{"compound": "(001) TaNiB2 surface", "space_group": "Pnma, #62", "system": "4.1 Å slab", "method": "r2SCAN", "work function Φ [eV]": 4.8}
{"compound": "(11-20) WC-type MoP surface", "system": "11.2 Å slab", "method": "PBEsol", "electronic DOS in a window of about ±0.2 eV centered on the Fermi energy [states/eV per atom]": 0.736}
{"compound": "Ti3Co3GeSi2", "space_group": "P31m, #157", "system": "neutral Ge-on-Si antisite defect, periodic cell with 27 atoms", "method": "PBE", "remark": "doubtful", "total magnetization of the cell [Bohr magnetons]": 0.270}
{"compound": "Pb6SSe3Te2", "space_group": "P3m1, #156", "system": "In replacing Pb (site 6 of 6), 1/18 substitution", "method": "r²SCAN+rVV10", "remark": "doubtful", "total magnetization of the cell [Bohr magnetons]": 0.962}
{"compound": "Co2NiSi6", "space_group": "P-3m1, #164", "method": "PBE", "a [Å]": 3.805, "lattice parameter c [Å]": 9.279}
{"compound": "TiMoN", "space_group": "P3m1, #156", "system": "neutral Ti-on-Mo antisite defect, periodic cell with 27 atoms", "method": "PBE", "electronic DOS in a window of about ±0.4 eV centered on the Fermi energy [states/eV per atom]": 0.469}
{"compound": "HfSSe", "space_group": "P21/m, #11", "method": "PBE+D3(BJ)", "average electron effective mass [m_0]": 0.65}
{"compound": "ordered Zr0.5Ti0.5Si", "space_group": "Pmn21, #31", "system": "Hf replacing Ti, 1/8 substitution", "method": "PET-OMat-S (machine-learned potential)", "energy of substitution [eV]": -0.1}
{"compound": "MnGeCl6", "space_group": "R3, #146", "system": "2D sheet, 1L", "method": "PBEsol", "magnetic moment [μB per atom]": 0.6}
{"compound": "CoNiSi4", "space_group": "R-3m, #166", "system": "neutral Ni-on-Si antisite defect (4-fold site), periodic cell with 24 atoms", "method": "r2SCAN", "electronic DOS in a window of about ±0.4 eV centered on the Fermi energy [states/eV per atom]": 0.353}
{"compound": "WMoS2Te2", "space_group": "P-6m2, #187", "system": "As replacing S, 1/8 substitution", "method": "rev-vdW-DF2", "energy of substitution [eV]": 1.3}
{"compound": "TaWN2", "space_group": "Pmm2, #25", "system": "O replacing N (next to 4 Ta and 2 W), with 6.25% oxygen", "method": "TPSS", "electronic DOS in a window of about ±0.4 eV centered on the Fermi energy [states/eV per atom]": 0.389}
{"compound": "Zr2Pt2SeS7", "system": "2D sheet", "method": "r2SCAN", "remark": "doubtful: the cell and its end members may not have kept one structure", "mixing energy relative to isostructural Pt4SeS7 and Zr4SeS7 sheets [meV/atom]": 80.70}
{"compound": "HfS3", "space_group": "P21/m, #11", "system": "2D sheet, 2L", "method": "LDA", "computed lowest direct bandgap [eV]": 0.955, "experimental value": "HfS3 (monoclinic ZrSe3-type, P21/m): smallest direct gap 2.3 eV (nanostructure, UV-vis-NIR absorption)"}
{"compound": "ZrO2", "space_group": "P42/nmc, #137", "system": "neutral Zr self-interstitial, 24-atom supercell at -1.2% (001) epitaxial strain", "method": "HSE06@PBE", "computed largest spacing between adjacent energy levels near the Fermi level [eV]": 2.947, "computed E_LUMO − E_HOMO [eV]": 1.757, "experimental value": "undoped ZrO2 (tetragonal, P42/nmc): band gap 5.8 eV"}
{"compound": "(311) Pd surface", "space_group": "Fm-3m, #225", "system": "10.5 Å slab", "method": "optB88-vdW", "remark": "doubtful: it includes the strain energy of another functional's geometry", "surface formation energy [J/m2]": 1.8, "experimental value": "Pd (fcc, Fm-3m): mean surface energy 2.1 J/m²"}
{"compound": "HfGeSi2O8", "space_group": "C222, #21", "method": "PBEsol", "ρ_calc [g/cc]": 5.789, "mean nearest-neighbour distance [Å]": 1.819, "a [Å]": 5.171, "lattice parameter b [Å]": 9.320, "lattice parameter c [Å]": 5.182, "mean interatomic distance between hafnium and its 6 nearest neighbouring atoms [Å]": 2.017}
{"compound": "Y2CoAgBi2", "space_group": "R3m", "system": "Zr substituting for Y (next to 1 Co), 1 in 8", "method": "PET-OMAD-S (machine-learned potential)", "energy of substitution [eV]": 1.0}
{"compound": "zincblende AlSb", "method": "PBE", "mean atomic volume [Å³/atom]": 30, "experimental value": "volume 28.86 Å³/atom (diffraction)"}
{"compound": "W3TeSe5", "system": "2D sheet", "method": "PET-OMAD-S+D3(BJ) (machine-learned potential)", "in-plane ⟨Y2D⟩ [N/m]": 115.6}
{"compound": "(100) ordered Ge0.5Si0.5O2 surface", "space_group": "P-421m, #113", "system": "6.5 Å slab", "method": "MACE-MPA-0 (machine-learned potential)", "surface formation energy [J/m2]": 1.0}
{"compound": "Zr3TiSi4", "space_group": "Pm", "system": "Al substituting for Si (site 2 of 4), 1 in 16", "method": "LDA", "electronic DOS in a window of about ±0.4 eV centered on the Fermi energy [states/eV per atom]": 0.372}
{"compound": "BiSbTe3", "space_group": "C2/m, #12", "system": "2D sheet, 1L", "method": "PET-OMAD-S+D3(BJ) (machine-learned potential)", "formation enthalpy [eV atom⁻¹]": 0.0}
{"compound": "zincblende InP", "method": "r2SCAN", "GH [GPa]": 34.29, "Young's modulus (Voigt–Reuss–Hill average) [GPa]": 88.12, "stiffness matrix element C11 [GPa]": 97.93, "stiffness matrix element C12 [GPa]": 53.45, "stiffness matrix element C44 [GPa]": 45.84, "Voigt-Reuss-Hill Poisson ratio ν_VRH": 0.285, "experimental value": "shear modulus 34.3 GPa (isotropic average of measured elastic constants), Young's modulus 89 GPa, C11 101.1 GPa, C12 56.1 GPa (298 K), C44 46 GPa, Poisson's ratio 0.369 (zincblende, 300 K, stress and strain within {111} plane; derived from measured elastic constants, ultrasonic wave velocity)"}